DFT results

CdPbAs2 [Ama2], on the lattice of CdSnAs2; HSE06; calculated band-gap energy 0.00 eV
SrMnCl4 [#10], ++− spin pattern; PBEsol+SOC; largest single-site spin moment (m_max) 4.449 μ_B; largest orbital moment magnitude on any atom 0.002 μ_B; ΔE vs. the calculation with initially parallel spins -0.493 meV per Mn atom
ScGaNb2O8 [#2], +3% isotropic strain within the (010) plane; CHGNet 0.3.0+D3(BJ) (machine-learned potential); volume per atom 11.7 Å^3/atom
C8H7SbO2 [#4]; LDA; CBM effective mass 2.02 m0
ReMn2Ga [#225]; r2SCAN+rVV10 (remark: doubtful: the average over energy may be far from the value at the Fermi level itself, and can even change the other way); average DOS within approximately ±0.2 eV of the Fermi level 0.515 states/eV per atom
Pb2CdS3 [#139], +0.5% isotropic strain within the (110) plane; r²SCAN; volume per atom 25.2 Å^3/atom
FeCo2Ga [#123]; MS-PBEl; average DOS within approximately ±0.2 eV of the Fermi level 0.299 states/eV per atom; Fermi-surface average of vF 4.838 10⁵ m/s; spin polarisation of the electronic states near the Fermi level 48.93 %; largest single-site spin moment (m_max) 2.800 μ_B
WN [#62]; CHGNet 0.3.0 (machine-learned potential); B0 320 GPa [experimental value: WN (P-6m2): bulk modulus = 383 GPa]